Computed values

compound  symmetry  case  functional  result  experiment
NbMnSi (niobium manganese silicide)  P-62m  -  GGA-PBEsol  unit-cell edge length a 6.366 angstrom; c lattice constant 3.435 angstrom  a = 6.416, c = 3.553 Å (diffraction)
TaMoN₂ (tantalum molybdenum nitride)  P-6  Nb incorporated on the Ta sublattice (6-fold site), 11.1% Nb  r²SCAN  unit-cell edge length a 5.170 angstrom; c lattice constant 5.761 angstrom; mean dopant–neighbour distance over the 6 closest atoms 2.168 angstrom; change in average atomic volume 0.026 %  -
Mg2 N4 Si1 Sn1  I-4  -  GGA-PBE  unit-cell edge length a 4.742 angstrom; c lattice constant 8.888 angstrom  -
OsFe₃C₄ (osmium iron carbide)  R3  -  LDA  unit-cell edge length a 5.848 angstrom; c lattice constant 6.953 angstrom; mass density 9.818 g cm⁻³; ⟨d_NN⟩ 1.875 angstrom; average distance from Os to its 4 nearest neighbors 2.001 angstrom  -
HfTi₃AlN₃ (hafnium titanium aluminum nitride)  P-3m1  -  LDA  unit-cell edge length a 2.995 angstrom; c lattice constant 23.50 angstrom  -
orthorhombic BaCl₂  -  -  r²SCAN  unit-cell edge length a 7.896 angstrom; b 4.744 angstrom; c lattice constant 9.464 angstrom; mass density 3.901 g cm⁻³; ⟨d_NN⟩ 3.126 angstrom; minimum atomic pair distance r_min 3.074 angstrom  a = 7.878, b = 4.731, c = 9.415 Å (diffraction, on the paper's own axes), density = 3.9 g/cm³ (298 K)
LaPd2Si2  I4/mmm  Al substituting for Si, under +1.5% of biaxial strain in the (001) plane, 25% Al  GGA-PBE  unit-cell edge length a 4.369 angstrom; c lattice constant 9.965 angstrom; mean dopant–neighbour distance over the 5 closest atoms 2.552 angstrom; change in average atomic volume 1.262 %  -
ordered Sn₀.₂Si₀.₈C  R3m  B incorporated on the Si sublattice (site 2 of 4), 1 in 12  GGA-PBE  unit-cell edge length a 3.163 angstrom; c lattice constant 39.26 angstrom; mean dopant–neighbour distance over the 4 closest atoms 1.792 angstrom; change in average atomic volume -2.288 %  -
Ga₃Al₄P₇ (gallium aluminum phosphide)  R3m  Sn incorporated on the P sublattice (site 4 of 7), 3.57% Sn  r²SCAN  unit-cell edge length a 3.877 angstrom; c lattice constant 66.80 angstrom; mean dopant–neighbour distance over the 4 closest atoms 2.565 angstrom; change in average atomic volume 1.327 %  -
TiNbRu₂ intermetallic  -  (110) slab, about 9 Å thick  GGA-PBEsol  unit-cell edge length a 4.322 angstrom; b 6.309 angstrom; ⟨d_NN⟩ 2.602 angstrom; vertical distance between the top and bottom atoms 6.753 angstrom  -
SnGe2Si2  R3m  Ga substituting for Ge (next to 4 Ge), 8.33% Ga  GGA-PBE  unit-cell edge length a 4.095 angstrom; c lattice constant 50.80 angstrom; mean dopant–neighbour distance over the 4 closest atoms 2.474 angstrom; change in average atomic volume -0.210 %  -
WTiN₂ (tungsten titanium nitride)  P-3m1  -  GGA-PBEsol  unit-cell edge length a 2.829 angstrom; c lattice constant 5.592 angstrom; mass density 11.13 g cm⁻³; ⟨d_NN⟩ 2.137 angstrom; minimum atomic pair distance r_min 2.125 angstrom  -
GaInO₃ (gallium indium oxide)  R3c  Pb incorporated on the In sublattice, 25% Pb  GGA-PBE  unit-cell edge length a 5.379 angstrom; c lattice constant 14.04 angstrom; mean dopant–neighbour distance over the 6 closest atoms 2.356 angstrom; change in average atomic volume 2.236 %  -
Zr₄Ti₄N₅ (zirconium titanium nitride)  P-4m2  C incorporated on the N sublattice (next to 2 Ti and 4 Zr), 10% C  r²SCAN  unit-cell edge length a 4.432 angstrom; c lattice constant 9.039 angstrom; mean dopant–neighbour distance over the 6 closest atoms 2.219 angstrom; change in average atomic volume 0.678 %  -
GaAlAsSb  P3m1  -  GGA-PBEsol  unit-cell edge length a 4.160 angstrom; c lattice constant 6.868 angstrom  -
LiCuAl₁₀O₁₆ (lithium copper aluminum oxide)  P2/m  -  GGA-PBEsol  unit-cell edge length a 5.634 angstrom; b 5.671 angstrom; c lattice constant 7.952 angstrom  -
InGaN2  R-3m  Pb substituting for In, 1 in 7  GGA-PBE  unit-cell edge length a 3.201 angstrom; c lattice constant 15.76 angstrom; mean dopant–neighbour distance over the 6 closest atoms 2.406 angstrom; change in average atomic volume 2.491 %  -
gamma-Ba₄Ta₂O₉  P6₃/m  Sr incorporated on the Ba sublattice (site 3 of 3), 1 in 8  GGA-PBEsol  unit-cell edge length a 6.064 angstrom; c lattice constant 15.92 angstrom; mean dopant–neighbour distance over the 6 closest atoms 2.419 angstrom; change in average atomic volume -3.509 %  -
Ca1 F1 H1  F-43m  Ba incorporated on the Ca sublattice, 1 in 8  GGA-PBEsol  unit-cell edge length a 5.509 angstrom; mean dopant–neighbour distance over the 8 closest atoms 2.550 angstrom; change in average atomic volume 6.302 %  -
TaWSe₄ (tantalum tungsten selenide)  P-6m2  -  PBE+D3(BJ)  unit-cell edge length a 3.351 angstrom; c lattice constant 12.68 angstrom  -
ScTaN2  P63/mmc  -  GGA-PBE  unit-cell edge length a 3.076 angstrom; c lattice constant 10.63 angstrom  a = 3.053, c = 10.569 Å (ScMN2-type (inverse MAX phase), powder X-ray diffraction)
Li₂ZnCdP₂ (lithium zinc cadmium phosphide)  P-4m2  Pb incorporated on the Li sublattice (4-fold site), 25% Pb  GGA-PBE  unit-cell edge length a 4.412 angstrom; c lattice constant 6.318 angstrom; mean dopant–neighbour distance over the 4 closest atoms 2.794 angstrom; change in average atomic volume 17.24 %  -
FeB-type MnB  -  -  GGA-PBEsol  unit-cell edge length a 5.365 angstrom; b 2.962 angstrom; c lattice constant 4.072 angstrom; mass density 6.749 g cm⁻³; ⟨d_NN⟩ 1.969 angstrom; minimum atomic pair distance r_min 1.798 angstrom  a = 5.539, b = 2.962, c = 4.127 Å (single crystal, 295 K, single-crystal X-ray diffraction, on the paper's own axes), density = 6.32 g/cm³ (X-ray)
ordered Sn₀.₂₅Ge₀.₇₅  P6₃mc  Al incorporated on the Sn sublattice, 12.5% Al  GGA-PBE  unit-cell edge length a 4.199 angstrom; c lattice constant 13.88 angstrom; mean dopant–neighbour distance over the 4 closest atoms 2.504 angstrom; change in average atomic volume -1.466 %  -